Computed values

| Crystal | Space group | Case | Functional | Result | experiment |
|---|---|---|---|---|---|
| orthorhombic trilithium antimonide (Li₃Sb) | Immm | - | GGA-PBE | volume 17.9 Å³/atom | Li3Sb (Fm-3m): volume 17.64 Å³/atom (diffraction) |
| monoclinic TiW₄(100) slab | C2/m | slab thickness = 19.4 Å | GGA-PBE | surface energy 3.41 J/m2 | - |